compound & symmetry & functional & remark & volume [Å³/atom] & observed \\
\hline
2H-AlP & - & LDA & - & 20.2 & - \\
orthorhombic MoVS4 & Pmma, No. 51 & PBE+D3(BJ) & - & 16.8 & - \\
Sc4AlInN6 & C2/m & SevenNet-0 (machine-learned potential) & - & 11.2 & - \\
IrCoGeSi & P21 & MACE-MPA-0 (machine-learned potential) & - & 12.9 & - \\
GeSi5 & Imm2 & GGA-PBEsol & - & 20.5 & - \\
Ag8S3O & F-43m & r²SCAN+D3(BJ)-ATM & - & 23.7 & - \\
monoclinic ordered In0.25Ga0.75As & Cm, No. 8 & MACE-MPA-0 (machine-learned potential) & - & 25.2 & - \\
trigonal VZrCN & P3m1, No. 156 & SevenNet-l3i5 (machine-learned potential) & - & 11.1 & - \\
monoclinic PbGeSi6C6Sn2 & Pm, No. 6 & r²SCAN & - & 14.9 & - \\
tetragonal NaCuO & I4/mmm, No. 139 & GGA-PBEsol & - & 14.9 & volume = 15.27 Å³/atom (diffraction) \\
tetragonal CrFeAs & P4/nmm, No. 129 & AM05 & doubtful & 12.3 & - \\
orthorhombic Ru2Si & Pnma, No. 62 & PET-OMAD-S (machine-learned potential) & - & 12.8 & - \\
tetragonal ordered Ba0.5Sr0.5Cu2O2 & I-4m2, No. 119 & SevenNet-0 (machine-learned potential) & - & 16.1 & - \\
cubic YSn3 & Pm-3m, No. 221 & PET-MAD-S 1.6 (machine-learned potential) & - & 25.9 & - \\
trigonal FeCo2 & P-3m1, No. 164 & GGA-PBE & - & 11.3 & - \\
monoclinic ordered Ga0.5Al0.5P0.75As0.25 & Pm, No. 6 & PET-OMat-S+D3(BJ) (machine-learned potential) & - & 20.8 & - \\
trigonal ordered La5Sn3I0.5Cl0.5 & P-31m, No. 162 & MACE-MPA-0 (machine-learned potential) & - & 32.1 & - \\
L12 LaPd3 & Pm-3m & r²SCAN & - & 18.5 & volume = 18.89 Å³/atom (diffraction) \\
monoclinic ordered Sn0.25Si0.75O2 & C2, No. 5 & GGA-PBEsol & - & 15.6 & - \\
alpha-quartz GeO2 & P3221 & rigid-ion Morse (force field) & - & 16.6 & volume = 13.53 Å³/atom (diffraction) \\
cubic Ag3AsO4 & P-43n, No. 218 & revTPSS & - & 14.5 & volume = 14.31 Å³/atom (diffraction) \\
orthorhombic ordered Rb0.5K0.5Ag4Te1.5Se1.5 & Pmm2, No. 25 & MACE-MPA-0 (machine-learned potential) & - & 27.1 & - \\
rhombohedral GaInO3 & R3c, No. 161 & GGA-PBEsol & - & 11.0 & GaInO3 (P63/mmc): volume = 11.42 Å³/atom (diffraction) \\
trigonal SnGe2S3 & P3m1, No. 156 & GGA-PBEsol & - & 20.6 & - \\